DFT results

ZnCoO₂ (P4̄m2) by AM05 => largest atomic spin magnetic moment 2.226 μ_B
MnCaRb₂F₆ (P4/mmm) by r²SCAN => largest atomic spin magnetic moment 4.610 μ_B
Zn₂Cr₃LiO₈ (R3̄m) by PBE+U => largest atomic spin magnetic moment 2.570 μ_B
BiMnO₃ (bismuth manganite) (R3m), -3% (112̄0) biaxial strain, out-of-plane dimension fixed by PBE => largest atomic spin magnetic moment 3.638 μ_B, energy difference ΔE with respect to the unstrained lattice 18.60 meV atom⁻¹, mean in-plane normal stress in the tension-positive convention -7.800 GPa; vs observed: unstrained BiMnO3 (monoclinic perovskite, C2): ordered moment 3.2 μB (for Mn, 20 K, neutron powder diffraction)
CoScSr₃O₆ (R3̄c) by PBE+U => largest atomic spin magnetic moment 0.000 μ_B
RbKV2F10 (Pmc21) by r²SCAN => largest atomic spin magnetic moment 0.960 μ_B
Cr₂Te₃ (chromium(III) telluride) (R3̄), +3.6% [0001] uniaxial strain, lateral dimensions fixed by LDA => largest atomic spin magnetic moment 2.584 μ_B, energy difference ΔE with respect to the unstrained lattice 5.912 meV atom⁻¹, uniaxial stress (tension positive) 2.424 GPa; vs observed: unstrained Cr2Te3 (trigonal, Cr-deficient NiAs-type, P-31c): ordered moment 2.6 μB (for Cr, neutron diffraction)
MnMgTe₂ (P4̄m2), +1.2% uniaxial strain parallel to [001] by LDA => largest atomic spin magnetic moment 3.986 μ_B
Ti₇FeK₃O₁₇ (Cm) by r²SCAN => largest atomic spin magnetic moment 4.120 μ_B
ordered FeS₀.₅Se₀.₅ (P2₁/m), -1% uniaxial strain parallel to [100] by PBEsol => largest atomic spin magnetic moment 2.649 μ_B
FeLaBa₂O₆ (Fm3̄m) by PBEsol+U => largest atomic spin magnetic moment 2.838 μ_B
Ga₂EuS₂Se₂ (Pm) by PBE => largest atomic spin magnetic moment 6.638 μ_B
VCoPb₂O₆ (Pmm2) by RPBE => largest atomic spin magnetic moment 2.832 μ_B
Mn3SnP4O16 (Pm) by PBE+U => largest atomic spin magnetic moment 4.600 μ_B
NiCO₃ (nickel carbonate) (R3̄c), spin-polarized, FM by r²SCAN => largest atomic spin magnetic moment 1.712 μ_B; vs observed: NiCO3 (R-3c): ordered moment 1.9 μB (for Ni, at 4.5 K, by neutron diffraction, on a powder)
Ni₉Mg₅P₇ (P6̄) by PBE => largest atomic spin magnetic moment 0.000 μ_B
Mn₂Ba₃O₆ (R3̄c) by PBE+U => largest atomic spin magnetic moment 4.550 μ_B
SnRuSr₂O₆ (P4/mbm) by HSE06 => largest atomic spin magnetic moment 1.460 μ_B
VTi₃O₈ (Cm) by rev-vdW-DF2+U => largest atomic spin magnetic moment 1.006 μ_B
TiFe₂PbO₆ (R3), +1% (0001) biaxial strain, out-of-plane dimension fixed by PBEsol => largest atomic spin magnetic moment 3.660 μ_B, energy difference ΔE with respect to the unstrained lattice 2.189 meV atom⁻¹, mean in-plane normal stress in the tension-positive convention 3.794 GPa
Co₂Ag₂Si₂O₇ (Ama2) by r²SCAN => largest atomic spin magnetic moment 2.640 μ_B
NiZn₂O₃ (P3̄m1), -3% (0001) biaxial strain, out-of-plane dimension fixed by PBE => largest atomic spin magnetic moment 1.523 μ_B, energy difference ΔE with respect to the unstrained lattice 23.71 meV atom⁻¹, mean in-plane normal stress in the tension-positive convention -13.71 GPa
CoBrCl, 2D form by PW91 => largest atomic spin magnetic moment 2.470 μ_B
VSr₃O₄ (Pm3̄m) by HSE06 => largest atomic spin magnetic moment 2.503 μ_B